Relaxed structures from a DFT study of Br on F's site in CaF2 (Fm-3m)

They can include metastable forms and reference structures, such as a clean host or a free molecule. Learned potentials proposed many of the starting structures, and made any amorphous part.

A periodic cell (BrCa20F39), relaxed in r2SCAN with forces of up to 0.27 eV/Å left:
60
Lattice="-2.7192 5.4383 8.1575 8.1575 5.4383 2.7192 -8.1575 5.4383 -2.7192" pbc="T T T"
Br -6.789 6.793 -1.363
F -4.027 4.035 -1.325
Ca -2.668 2.678 -0.002
Ca 0.013 5.45 0.012
Ca -2.755 8.111 0.008
Ca -5.262 5.267 0.138
F -1.393 9.479 1.335
F -3.968 3.99 1.439
F -1.358 4.107 1.399
F 1.369 4.204 1.366
F -4.08 6.763 1.404
F -1.364 6.799 1.352
F 1.366 6.803 1.365
F 4.095 6.793 1.382
F 1.367 9.403 1.364
F -4.097 9.49 1.351
F -6.809 6.862 1.496
Ca 2.716 5.457 2.726
Ca 0.012 8.16 2.717
Ca -2.731 10.861 2.712
Ca -2.706 5.479 2.759
Ca -5.446 8.187 2.75
Ca -0.134 2.911 2.894
F -1.352 6.841 4.045
F 1.343 4.14 4.128
F -4.07 6.826 4.083
F 1.351 6.821 4.097
F 4.048 6.772 4.089
F 6.676 6.762 4.08
F -9.54 9.507 4.084
F -4.072 9.529 4.087
F 1.4 9.513 4.09
F -6.805 9.557 4.113
F -1.337 9.556 4.061
F -4.074 12.225 4.087
F -1.393 12.282 4.08
F -1.428 4.181 4.188
Ca 2.755 8.133 5.438
Ca -2.701 8.184 5.426
Ca 0.004 10.936 5.405
Ca 0.011 5.493 5.483
Ca -5.413 10.861 5.466
Ca -2.74 13.572 5.451
F -1.337 6.853 6.674
F 1.438 9.616 6.707
F -4.063 6.762 6.772
F 1.404 6.844 6.812
F -4.043 9.492 6.818
F 4.083 9.523 6.806
F -1.323 9.574 6.763
F -6.661 12.198 6.811
F -4.027 12.211 6.802
F -1.338 12.254 6.798
F 1.367 12.275 6.847
Ca 0.142 8.339 8.006
Ca 2.725 10.922 8.133
Ca 0.007 13.596 8.175
F 3.987 9.432 9.455
F 1.372 9.548 9.494
Ca 5.289 10.714 10.745

A periodic cell (BrCa20F39, charge +2), relaxed in r2SCAN with forces of up to 0.28 eV/Å left:
60
Lattice="-2.7192 5.4383 8.1575 8.1575 5.4383 2.7192 -8.1575 5.4383 -2.7192" pbc="T T T"
Br -6.613 6.822 -1.356
F -4.058 4.129 -1.271
F -4.642 6.819 -1.319
Ca -2.669 2.733 -0.045
Ca -0.057 5.484 0.01
Ca -2.778 8.17 0.049
Ca -5.351 5.13 0.315
F -0.424 1.404 1.324
F -1.404 9.603 1.296
F -1.362 4.054 1.411
F 1.351 4.186 1.352
F -4.09 6.719 1.352
F -6.822 6.836 1.419
F -1.387 6.841 1.37
F 1.352 6.8 1.364
F -4.113 9.475 1.375
F 1.342 9.463 1.374
F -3.966 3.928 1.479
Ca 2.765 5.478 2.717
Ca 0.007 8.138 2.725
Ca -2.71 5.474 2.772
Ca -5.461 8.148 2.755
Ca -2.754 10.774 2.777
Ca -0.045 3.034 2.971
F -1.405 12.318 3.935
F -9.475 9.445 4.02
F 4.351 6.74 4.065
F -4.078 6.805 4.095
F -1.315 6.825 4.078
F 1.466 6.807 4.114
F -6.817 9.54 4.124
F -4.099 9.478 4.098
F -1.358 9.526 4.055
F -4.09 12.148 4.094
F -1.419 4.205 4.208
F 1.404 4.181 4.169
F 1.312 9.434 4.152
Ca -2.713 8.152 5.424
Ca -5.447 10.803 5.423
Ca -0.059 10.972 5.37
Ca -2.784 13.542 5.403
Ca 0.045 5.525 5.505
Ca 2.791 8.094 5.487
F -1.365 6.845 6.744
F -1.407 9.633 6.71
F 1.457 9.682 6.651
F -4.06 9.49 6.795
F 4.084 9.508 6.811
F -4.322 12.195 6.825
F -1.458 12.252 6.765
F 1.309 12.273 6.817
F -4.077 6.725 6.868
F 1.382 6.894 6.909
Ca 0.089 8.522 7.871
Ca -2.769 16.038 7.903
Ca 2.724 10.923 8.133
Ca -0.019 13.581 8.173
F 3.993 9.391 9.439
F 1.362 9.518 9.469
F 1.376 12.276 9.521

A periodic cell (BrCa20F39, charge +4), relaxed in r2SCAN with forces of up to 0.15 eV/Å left:
60
Lattice="-2.7192 5.4383 8.1575 8.1575 5.4383 2.7192 -8.1575 5.4383 -2.7192" pbc="T T T"
Br -6.808 6.803 -1.355
F -4.891 6.807 -1.321
Ca -2.638 2.692 -0.12
Ca -0.076 5.498 0.007
Ca -2.797 8.13 0.119
Ca -5.258 4.938 0.203
F -6.839 6.784 0.563
F -0.568 1.366 1.323
F -1.419 4.105 1.33
F -4.23 6.667 1.311
F 1.358 4.134 1.358
F 4.138 4.102 1.388
F 1.36 6.799 1.36
F -4.11 9.491 1.382
F -1.423 9.511 1.365
F 1.361 9.46 1.358
F -3.943 3.867 1.465
F -1.418 6.82 1.487
Ca 2.797 5.496 2.711
Ca -2.787 5.495 2.776
Ca 0.006 8.095 2.798
Ca -5.399 8.223 2.751
Ca -2.749 10.813 2.756
Ca -0.204 3.22 2.898
F -1.312 12.369 3.93
F 4.375 6.725 3.99
F -9.487 9.493 4.021
F -1.381 9.546 4.045
F 1.364 4.083 4.143
F 1.49 6.774 4.138
F -4.078 6.862 4.077
F -6.773 9.544 4.11
F -4.077 9.518 4.076
F 1.332 9.49 4.136
F -4.079 12.173 4.076
F -1.469 4.293 4.214
F -1.272 6.872 4.376
Ca -2.757 8.224 5.403
Ca -5.402 10.812 5.397
Ca -0.118 10.904 5.361
Ca -2.778 13.54 5.37
Ca 0.12 5.465 5.516
Ca 2.778 8.104 5.505
F 1.277 12.308 6.502
F -1.365 9.522 6.731
F 1.467 9.728 6.661
F -1.487 12.216 6.74
F -3.927 6.666 6.841
F -6.73 9.515 6.792
F -4.044 9.491 6.773
F 4.079 9.518 6.797
F -4.373 12.164 6.883
F 1.311 6.929 6.95
F -1.327 6.792 7.604
Ca 0.201 8.656 7.981
Ca -2.899 15.814 7.95
Ca 2.785 10.932 8.097
Ca -0.002 13.534 8.079
F 3.943 9.305 9.409
F 1.42 12.259 9.389

A periodic cell (BrCa20F39, charge -2), relaxed in r2SCAN with forces of up to 0.11 eV/Å left:
60
Lattice="-2.7192 5.4383 8.1575 8.1575 5.4383 2.7192 -8.1575 5.4383 -2.7192" pbc="T T T"
Br -6.824 6.551 -1.595
F -3.927 6.714 -1.252
Ca -2.733 2.494 -0.04
Ca -0.024 5.44 0.017
Ca -2.788 8.242 0.015
Ca -5.239 5.258 0.122
F 1.358 4.089 1.336
F -1.407 6.784 1.311
F -3.973 3.961 1.409
F -1.343 4.134 1.393
F -4.103 6.736 1.427
F 1.318 6.698 1.376
F -6.783 6.838 1.378
F -4.222 9.355 1.448
F -1.267 9.334 1.478
F 1.559 9.236 1.609
Ca -2.761 10.855 2.509
Ca 7.509 5.289 2.59
Ca -2.73 5.44 2.721
Ca 2.9 5.407 2.689
Ca -0.037 2.858 2.793
Ca -5.502 8.126 2.778
Ca 0.054 8.068 2.769
F -1.399 6.78 3.974
F -1.317 9.559 4.038
F -1.379 4.121 4.137
F 1.334 4.126 4.119
F -4.107 6.819 4.066
F -4.116 9.55 4.051
F -9.657 9.614 4.109
F -6.851 9.556 4.095
F -4.048 12.222 4.059
F -1.327 12.269 4.087
F 1.328 6.804 4.174
F 3.904 6.85 4.156
F 1.404 9.533 4.165
F 6.731 6.974 4.253
Ca -2.705 8.262 5.317
Ca 0.008 10.949 5.382
Ca -2.706 13.542 5.385
Ca -0.018 5.467 5.473
Ca 2.729 8.171 5.504
Ca -5.399 10.871 5.477
F -1.166 7.097 6.451
F -3.932 6.902 6.611
F 1.402 9.631 6.74
F -1.368 9.686 6.732
F -6.698 9.476 6.789
F -4.045 9.481 6.807
F 4.09 9.54 6.777
F -4 12.166 6.763
F -1.351 12.31 6.79
F 1.31 12.268 6.804
F 1.431 6.827 6.873
Ca 0.027 8.332 7.922
Ca -0.08 13.664 8.128
Ca 2.672 10.912 8.289
F 3.985 9.259 9.293
F 1.246 9.392 9.384
F 1.198 12.337 9.381

A periodic cell (BrCa20F39, charge -1, atomic moments summing to 0.4 μB), relaxed in r2SCAN with forces of up to 0.35 eV/Å left:
60
Lattice="-2.7192 5.4383 8.1575 8.1575 5.4383 2.7192 -8.1575 5.4383 -2.7192" pbc="T T T"
Br -6.836 6.618 -1.547
F -3.959 6.731 -1.295
Ca -2.707 2.593 -0.029
Ca -0.013 5.439 0.006
Ca -2.784 8.161 0.004
Ca -5.269 5.255 0.128
F -1.39 6.773 1.324
F -3.979 3.965 1.412
F -1.36 4.103 1.371
F 1.353 4.117 1.354
F -4.095 6.747 1.41
F 1.337 6.725 1.364
F -6.794 6.837 1.394
F -4.169 9.421 1.395
F 1.474 9.292 1.528
F -1.349 9.355 1.452
Ca 7.642 5.268 2.597
Ca -2.753 10.856 2.622
Ca -2.722 5.441 2.726
Ca 2.779 5.422 2.703
Ca -5.48 8.151 2.746
Ca -0.073 2.851 2.809
Ca 0.032 8.09 2.752
F -1.386 6.788 3.995
F -1.334 9.557 4.046
F -1.39 4.124 4.148
F 1.332 4.123 4.113
F -4.098 6.817 4.06
F 1.348 6.788 4.125
F 3.977 6.802 4.11
F -6.845 9.546 4.094
F -4.105 9.538 4.055
F 1.389 9.507 4.139
F -9.647 9.6 4.12
F -4.054 12.215 4.066
F -1.361 12.255 4.075
F 6.711 6.895 4.199
Ca -2.7 8.232 5.352
Ca 0.009 10.942 5.387
Ca -2.721 13.552 5.406
Ca -0.019 5.475 5.479
Ca 2.744 8.143 5.467
Ca -5.415 10.869 5.466
F -1.198 7.055 6.518
F -3.987 6.867 6.65
F 1.432 9.629 6.712
F -1.354 9.665 6.741
F 1.43 6.824 6.838
F -6.723 9.474 6.8
F -4.052 9.486 6.801
F 4.088 9.533 6.778
F -4.023 12.183 6.781
F -1.346 12.301 6.784
F 1.334 12.272 6.809
Ca 0.087 8.349 7.938
Ca 2.691 10.913 8.197
Ca -0.053 13.633 8.153
F 3.959 9.3 9.326
F 1.288 9.473 9.435
F 1.274 12.288 9.446

A periodic cell (BrCa20F39, charge +1, atomic moments summing to 0.9 μB), relaxed in r2SCAN with forces of up to 0.29 eV/Å left:
60
Lattice="-2.7192 5.4383 8.1575 8.1575 5.4383 2.7192 -8.1575 5.4383 -2.7192" pbc="T T T"
Br -6.79 6.814 -1.354
F -4.019 4.055 -1.289
F -4.294 6.789 -1.345
Ca -2.619 2.678 0.003
Ca -0.016 5.467 0.014
Ca -2.802 8.118 0.013
Ca -5.287 5.194 0.22
F -1.405 9.498 1.306
F -1.352 4.106 1.415
F 1.367 4.184 1.364
F -4.087 6.74 1.39
F -1.377 6.816 1.355
F 1.365 6.801 1.366
F 4.11 6.813 1.379
F 1.366 9.439 1.366
F -4.101 9.489 1.358
F -3.951 3.961 1.455
F -6.803 6.853 1.453
Ca 2.745 5.469 2.719
Ca 0.013 8.148 2.712
Ca -2.699 10.845 2.723
Ca -2.706 5.485 2.769
Ca -5.445 8.179 2.755
Ca -0.106 2.973 2.939
F 1.367 4.159 4.148
F -4.07 6.828 4.086
F -1.325 6.839 4.063
F 1.417 6.814 4.099
F 4.206 6.761 4.077
F 7.032 6.79 4.079
F -9.515 9.476 4.06
F -4.073 9.53 4.087
F 1.373 9.475 4.112
F -6.81 9.553 4.123
F -1.333 9.552 4.051
F -4.074 12.189 4.087
F -1.389 12.305 4.053
F -1.429 4.195 4.207
Ca -2.7 8.181 5.42
Ca -0.01 10.951 5.397
Ca -2.772 13.55 5.439
Ca 0.026 5.51 5.494
Ca 2.789 8.111 5.452
Ca -5.446 10.846 5.455
F -1.342 6.851 6.718
F -1.352 9.6 6.741
F 1.448 9.636 6.679
F -4.057 6.739 6.784
F 1.402 6.867 6.837
F -4.045 9.49 6.811
F 4.086 9.518 6.806
F -4.189 12.204 6.814
F -1.401 12.253 6.793
F 1.341 12.278 6.83
Ca 0.124 8.419 7.94
Ca -2.847 16.08 7.957
Ca 2.721 10.925 8.12
Ca 0.003 13.587 8.181
F 3.969 9.405 9.439
F 1.366 9.544 9.475

A periodic cell (BrCa20F39, charge +3, atomic moments summing to 0.9 μB), relaxed in r2SCAN:
60
Lattice="-2.7192 5.4383 8.1575 8.1575 5.4383 2.7192 -8.1575 5.4383 -2.7192" pbc="T T T"
Br -6.754 6.829 -1.359
F -4.041 4.127 -1.32
F -4.831 6.833 -1.318
Ca -2.669 2.728 -0.077
Ca -0.061 5.501 0.006
Ca -2.773 8.165 0.085
Ca -5.312 5.044 0.262
F -6.815 6.822 1.076
F -0.515 1.399 1.325
F -4.13 6.697 1.317
F -1.408 9.573 1.334
F -1.385 4.084 1.379
F 1.356 4.167 1.361
F -1.394 6.836 1.434
F 1.357 6.807 1.365
F -4.115 9.487 1.368
F 1.353 9.474 1.367
F -3.952 3.909 1.476
Ca 2.775 5.501 2.723
Ca -5.43 8.181 2.728
Ca -2.735 5.493 2.786
Ca 0.006 8.119 2.763
Ca -2.764 10.785 2.774
Ca -0.129 3.151 2.959
F -1.377 12.349 3.919
F 4.353 6.74 4.032
F -9.485 9.455 4.025
F -4.079 6.836 4.086
F 1.461 6.8 4.138
F -6.799 9.538 4.119
F -4.085 9.474 4.087
F -1.365 9.536 4.051
F 1.321 9.452 4.144
F -4.083 12.157 4.086
F 1.384 4.165 4.173
F -1.45 4.259 4.235
F -1.305 6.849 4.243
Ca -0.074 10.956 5.334
Ca -2.732 8.183 5.444
Ca -5.407 10.791 5.401
Ca -2.787 13.542 5.392
Ca 0.07 5.512 5.547
Ca 2.787 8.102 5.496
F 1.457 9.71 6.644
F 1.3 12.29 6.645
F -1.385 9.608 6.712
F -1.464 12.239 6.747
F -4.048 9.491 6.8
F 4.079 9.519 6.806
F -4.029 6.701 6.862
F -4.35 12.182 6.854
F 1.37 6.916 6.958
F -1.342 6.825 7.089
Ca 0.137 8.604 7.917
Ca -2.843 15.928 7.919
Ca 2.738 10.935 8.105
Ca -0.012 13.556 8.124
F 3.955 9.354 9.418
F 1.383 9.531 9.507
F 1.389 12.274 9.453

A periodic cell (BrCa20F39, charge +3, atomic moments summing to 0.9 μB), relaxed in r2SCAN with forces of up to 0.11 eV/Å left:
60
Lattice="-2.7192 5.4383 8.1575 8.1575 5.4383 2.7192 -8.1575 5.4383 -2.7192" pbc="T T T"
F -4.518 6.677 -1.453
Ca -2.612 2.671 -0.095
Br -6.261 7.825 -0.127
Ca -5.21 5.031 0.056
Ca -2.75 8.22 0.057
F 1.471 3.796 1.342
F -1.382 4.269 1.296
F -6.537 6.632 1.35
F 1.366 6.727 1.35
F -4.09 6.753 1.273
F -3.9 3.96 1.418
F -1.38 6.894 1.39
F -4.188 9.534 1.402
F -1.384 9.545 1.382
F 1.386 9.629 1.374
Ca 2.826 5.582 2.732
Ca -0.724 2.949 2.828
Ca -2.771 5.592 2.761
Ca 0.006 8.157 2.751
Ca -2.7 10.836 2.756
Ca -5.372 8.22 2.896
F 1.09 3.985 4.02
F -6.811 9.555 4.034
F 1.405 6.725 4.09
F 4.223 6.788 4.054
F 6.975 6.838 4.064
F -4.078 6.86 4.108
F -9.552 9.51 4.108
F -4.025 9.528 4.119
F -1.321 9.535 4.116
F 1.424 9.461 4.083
F -4.029 12.224 4.085
F -1.363 12.251 4.147
F -1.585 4.272 4.248
F -1.334 6.868 4.165
Ca 2.817 8.114 5.431
Ca -5.413 10.845 5.392
Ca -0.063 5.505 5.536
Ca -2.681 8.187 5.5
Ca -0.054 10.863 5.477
Ca -2.849 13.622 5.521
F -6.703 9.422 6.73
F 1.437 9.59 6.689
F 1.325 12.269 6.716
F -4.028 6.77 6.769
F 1.449 6.802 6.763
F -4.037 9.547 6.787
F 4.046 9.536 6.792
F -4.283 12.271 6.812
F -1.439 12.266 6.782
F -1.335 9.578 6.883
F -1.328 6.823 7.042
Ca 0.211 8.248 7.87
Ca 2.731 10.904 8.123
Ca -2.822 11.017 8.086
Ca -0.023 13.583 8.103
Ca -2.788 16.223 8.105
F 1.302 9.484 9.493
F 3.987 9.524 9.539
F 1.384 12.237 9.473

A periodic cell (BrCa20F39, charge +3, atomic moments summing to 0.9 μB), relaxed in r2SCAN with forces of up to 0.26 eV/Å left:
60
Lattice="-2.7192 5.4383 8.1575 8.1575 5.4383 2.7192 -8.1575 5.4383 -2.7192" pbc="T T T"
Br -7.063 6.792 -1.375
F -5.154 6.826 -1.346
Ca -2.639 2.705 -0.102
Ca -2.739 8.145 0.053
Ca -5.307 5.05 0.184
F -6.8 6.814 1.029
F -4.108 6.693 1.244
F -0.833 1.363 1.297
F 1.391 6.789 1.333
F -4.071 9.48 1.33
F -1.354 9.53 1.284
F 1.405 9.462 1.306
F -3.943 3.914 1.42
F -1.356 4.083 1.355
F 1.392 4.135 1.354
F -1.363 6.815 1.397
Ca -2.729 5.484 2.733
Ca 2.806 5.483 2.692
Ca 0.038 8.103 2.724
Ca -5.393 8.17 2.684
Ca -2.707 10.791 2.711
Ca -0.13 3.198 2.979
F -1.331 12.35 3.915
F 4.343 6.739 4
F -4.06 6.817 4.035
F -9.444 9.408 3.978
F -4.028 9.455 4.031
F -1.33 9.531 4.006
F -4.044 12.136 4.034
F 1.479 6.788 4.111
F 1.353 9.447 4.101
F -6.759 9.51 4.079
F 1.415 4.17 4.16
F -1.468 4.289 4.232
F -1.268 6.845 4.205
Ca -5.347 10.751 5.347
Ca -0.045 10.922 5.317
Ca -2.766 13.507 5.348
Ca -2.7 8.156 5.401
Ca 0.098 5.516 5.539
Ca 2.806 8.091 5.456
F 1.449 9.654 6.629
F 1.336 12.263 6.6
F -1.364 9.571 6.688
F -1.44 12.21 6.72
F -4.004 6.664 6.793
F -4.012 9.456 6.768
F 4.094 9.496 6.755
F -6.713 9.568 6.793
F -4.329 12.15 6.82
F 1.411 6.884 6.965
F -1.326 6.791 7.068
Ca -2.826 15.876 7.831
Ca 0.126 8.537 7.92
Ca -2.747 10.913 8.133
Ca 2.746 10.902 8.052
Ca 0.031 13.534 8.088
F 3.96 9.31 9.352
F 1.424 12.25 9.418
F 1.407 9.484 9.479

A periodic cell (BrCa20F39, charge +2), relaxed in r2SCAN with forces of up to 0.21 eV/Å left:
60
Lattice="-2.7192 5.4383 8.1575 8.1575 5.4383 2.7192 -8.1575 5.4383 -2.7192" pbc="T T T"
F -4.037 4.188 -1.286
Br -7.263 6.819 -1.327
F -5.294 6.838 -1.309
Ca -2.678 2.734 -0.029
Ca -0.045 5.467 0.028
Ca -2.755 8.174 0.068
Ca -5.414 5.172 0.258
F -4.081 6.732 1.272
F 1.391 9.479 1.341
F -1.351 9.559 1.278
F -4.007 3.968 1.447
F -1.36 4.078 1.442
F 1.367 4.16 1.415
F -1.373 6.832 1.377
F 1.371 6.798 1.376
F -6.781 6.86 1.405
F -4.077 9.496 1.374
Ca 2.778 5.484 2.734
Ca 0.016 8.144 2.725
Ca -5.429 8.155 2.746
Ca -2.707 10.815 2.738
Ca -2.737 5.49 2.754
Ca -0.095 3.153 3.094
F -9.449 9.394 4.006
F -1.34 9.556 4.046
F -1.364 12.345 3.995
F -4.087 6.802 4.074
F -1.312 6.844 4.088
F 1.439 6.82 4.133
F 4.265 6.769 4.074
F 7.091 6.801 4.056
F -6.789 9.519 4.124
F -4.04 9.468 4.07
F -4.067 12.144 4.073
F 1.43 4.221 4.216
F 1.31 9.451 4.154
F -1.493 4.278 4.274
Ca -2.695 8.144 5.419
Ca -5.376 10.754 5.391
Ca -0.039 10.96 5.396
Ca -2.797 13.509 5.401
Ca 0.063 5.545 5.541
Ca 2.769 8.107 5.493
F -1.413 9.609 6.731
F 1.39 9.619 6.698
F -4.061 6.702 6.807
F -1.336 6.81 6.794
F -4.042 9.46 6.812
F 4.065 9.501 6.793
F -4.341 12.166 6.836
F -1.467 12.233 6.788
F 1.321 12.259 6.802
F 1.406 6.87 7.005
Ca -2.807 15.95 7.789
Ca 0.011 8.456 7.942
Ca 2.694 10.895 8.107
Ca 0.009 13.569 8.17
F 3.94 9.338 9.384
F 1.349 9.46 9.492
F 1.395 12.265 9.521

A periodic cell (BrCa20F39, charge +1, atomic moments summing to 0.9 μB), relaxed in r2SCAN with forces of up to 0.23 eV/Å left:
60
Lattice="-2.7192 5.4383 8.1575 8.1575 5.4383 2.7192 -8.1575 5.4383 -2.7192" pbc="T T T"
Br -6.693 6.757 -1.361
F -4.26 6.791 -1.359
F -4.04 4.053 -1.278
Ca -2.636 2.661 0.003
Ca -0.033 5.453 0.01
Ca -2.802 8.12 0.024
Ca -5.303 5.152 0.264
F 1.345 4.148 1.347
F -1.414 9.485 1.318
F -1.367 4.089 1.405
F -4.091 6.718 1.38
F -6.813 6.81 1.443
F -1.39 6.799 1.358
F 1.35 6.778 1.369
F 4.093 6.799 1.383
F 1.338 9.408 1.383
F -4.112 9.471 1.359
F -3.955 3.924 1.479
Ca 2.727 5.436 2.717
Ca -0.008 8.119 2.728
Ca -5.463 8.161 2.749
Ca -2.716 10.822 2.732
Ca -2.713 5.46 2.779
Ca -0.126 2.943 2.926
F 1.35 4.123 4.138
F 4.189 6.737 4.079
F -4.086 6.81 4.082
F -1.344 6.81 4.068
F 1.407 6.78 4.1
F 7.032 6.775 4.082
F 1.355 9.432 4.128
F -9.535 9.48 4.07
F -6.825 9.536 4.125
F -4.089 9.504 4.082
F -1.348 9.531 4.051
F -4.08 12.171 4.095
F -1.406 12.281 4.055
F -1.433 4.165 4.201
Ca -2.716 8.164 5.414
Ca -5.449 10.821 5.444
Ca -0.031 10.938 5.4
Ca -2.781 13.548 5.442
Ca 0.01 5.487 5.491
Ca 2.771 8.075 5.47
F -1.359 6.848 6.716
F -1.377 9.598 6.732
F 1.443 9.632 6.675
F -4.07 6.729 6.787
F 1.385 6.844 6.845
F -4.064 9.473 6.81
F 4.074 9.501 6.817
F -4.203 12.195 6.816
F -1.418 12.249 6.798
F 1.324 12.265 6.831
Ca 0.106 8.419 7.916
Ca -2.862 16.078 7.975
Ca 2.708 10.911 8.123
Ca -0.012 13.576 8.181
F 3.963 9.405 9.456
F 1.35 9.526 9.471

A periodic cell (BrCa20F39, charge -2), relaxed in r2SCAN with forces of up to 0.23 eV/Å left:
60
Lattice="-2.7192 5.4383 8.1575 8.1575 5.4383 2.7192 -8.1575 5.4383 -2.7192" pbc="T T T"
F -4.093 4.015 -1.336
Ca -2.733 8.116 0.006
Ca -5.406 5.349 0.072
Ca -2.733 2.683 0.163
F 1.649 4.425 0.967
F -1.234 4.202 1.248
F -4.115 4.151 1.298
F -4.053 6.794 1.343
F -1.369 6.772 1.346
F -1.378 9.428 1.322
F -4.139 9.483 1.333
F 4.042 6.782 1.394
F 1.315 6.902 1.36
F 1.346 9.543 1.355
Br 1.231 1.69 1.486
F -6.659 6.603 1.572
Ca -2.763 5.356 2.733
Ca 2.64 5.381 2.682
Ca -5.47 8.145 2.683
Ca -0.032 8.151 2.718
Ca -2.792 10.969 2.721
Ca -0.68 2.814 2.887
F 6.671 6.54 3.896
F 1.236 4.005 4.024
F 1.31 6.733 4.043
F 3.915 6.672 3.986
F -4.118 6.815 4.045
F -1.388 6.84 4.04
F -1.383 9.52 4.013
F 1.374 9.395 4.075
F -9.505 9.464 4.105
F -6.812 9.531 4.075
F -4.12 9.473 4.062
F -4.196 12.072 4.214
F -1.324 12.082 4.242
F -1.44 4.31 4.323
Ca -2.802 13.573 5.317
Ca -2.737 8.142 5.383
Ca 0.046 10.819 5.436
Ca 0.05 5.487 5.463
Ca 2.983 8.139 5.455
Ca -5.469 10.787 5.492
F -1.347 9.47 6.641
F -1.336 6.777 6.718
F 1.457 9.604 6.732
F -4.061 6.797 6.75
F 1.417 6.826 6.761
F -4.072 9.488 6.785
F -6.753 12.179 6.769
F -4.093 12.225 6.797
F -1.329 12.23 6.791
F 3.963 9.644 6.92
F 1.341 12.289 6.874
Ca 0.178 8.298 7.953
Ca -2.799 16.174 8.031
Ca -2.694 10.936 8.069
Ca 2.69 10.957 8.198
Ca -0.027 13.586 8.177
F 1.438 9.481 9.5
F 4.033 9.464 9.484

A periodic cell (BrCa39F77), relaxed in r2SCAN with forces of up to 0.12 eV/Å left:
117
Lattice="-8.1575 5.4383 8.1575 -8.1575 -8.1575 5.4383 8.1575 5.4383 8.1575" pbc="T T T"
F -1.397 -1.395 1.33
Ca -2.733 0.02 2.714
F -3.985 -3.975 3.983
F -4.072 -1.325 4.078
F -1.332 -1.325 4.057
F -4.089 1.38 4.091
F -1.406 1.408 4.113
F 1.34 1.38 4.218
Ca -5.279 -5.269 5.266
Ca -2.677 -2.671 5.426
Ca -5.438 0.012 5.438
Ca 0.008 0.022 5.45
Ca 2.702 2.716 5.447
Ca -2.762 2.737 5.485
Br -6.787 -6.794 6.793
F -4.043 -4.044 6.752
F -6.792 -3.934 6.795
F -6.791 -1.298 6.795
F -4.067 -1.346 6.788
F -1.351 -1.342 6.794
F -6.798 1.383 6.792
F -4.089 1.366 6.814
F -1.373 1.372 6.809
F -6.84 4.062 6.772
F -4.106 4.104 6.828
F -1.368 4.086 6.83
F 1.344 4.089 6.803
F 4.047 4.077 6.789
F 1.355 1.365 6.855
Ca -5.446 -2.703 8.141
Ca -8.142 0.004 8.158
Ca -2.721 0.002 8.156
Ca -5.448 2.711 8.174
Ca 0 2.722 8.162
Ca -2.704 5.446 8.175
Ca -8.319 -5.273 8.332
F -4.107 -4.099 9.484
F -6.834 -4.039 9.549
F -6.796 -1.367 9.524
F -4.088 -1.361 9.504
F -1.373 -1.366 9.502
F -9.508 -1.336 9.514
F -6.792 1.308 9.526
F -4.065 1.348 9.525
F -1.352 1.347 9.52
F -9.512 1.368 9.504
F 1.359 1.37 9.53
F -6.796 3.94 9.518
F -1.349 4.067 9.534
F 1.358 4.091 9.509
F 4.077 4.091 9.5
F -9.61 -3.982 9.618
F -4.039 4.037 9.557
Ca -2.763 -2.73 10.83
Ca -10.838 0.015 10.845
Ca 2.721 2.765 10.84
Ca -8.159 -2.68 10.917
Ca -5.436 -0.002 10.878
Ca 0.01 -0.013 10.862
Ca -8.144 2.715 10.873
Ca -2.675 2.674 10.89
Ca 0.005 5.438 10.873
Ca -5.265 5.278 11.031
F -4.084 -1.374 12.224
F -1.393 -1.401 12.193
F -12.195 -1.321 12.213
F -9.511 -1.34 12.241
F -6.796 -1.346 12.246
F -4.07 1.333 12.242
F -9.491 1.373 12.236
F -6.783 1.36 12.245
F 1.395 1.402 12.207
F -1.334 4.069 12.241
F 1.375 4.091 12.229
F -1.362 6.783 12.232
F 1.358 6.794 12.232
F -1.331 1.329 12.257
F -3.984 3.983 12.326
F -6.756 4.059 12.264
F -4.053 6.765 12.273
Ca -5.444 -2.708 13.593
Ca -8.151 0.008 13.605
Ca -2.729 -0.015 13.604
Ca -5.434 2.684 13.633
Ca 0.015 2.73 13.603
Ca -2.683 5.427 13.629
Ca -0.006 8.128 13.558
F -1.497 -1.374 14.941
F -9.51 1.375 14.941
F -6.801 4.075 14.939
F -4.084 6.787 14.949
F -1.459 9.426 14.86
F -12.092 -1.374 14.968
F -9.464 -1.356 14.956
F -6.799 -1.356 14.957
F -4.134 -1.353 14.96
F -6.799 1.356 14.967
F -4.078 1.359 14.971
F -1.39 1.385 14.995
F -4.087 4.086 14.979
F -1.353 4.071 14.968
F -1.353 6.779 14.962
Ca -0.179 10.715 16.161
Ca -10.867 -0.005 16.3
Ca -5.445 0 16.321
Ca -8.16 2.722 16.309
Ca -2.755 2.752 16.329
Ca -5.454 5.44 16.316
Ca -2.759 8.126 16.305
F -9.526 1.359 17.648
F -6.807 4.077 17.618
F -6.812 1.357 17.671
F -4.107 1.369 17.688
F -4.082 4.097 17.683
F -4.089 6.799 17.656
Ca -5.452 2.731 19.029
F -6.784 4.101 20.248
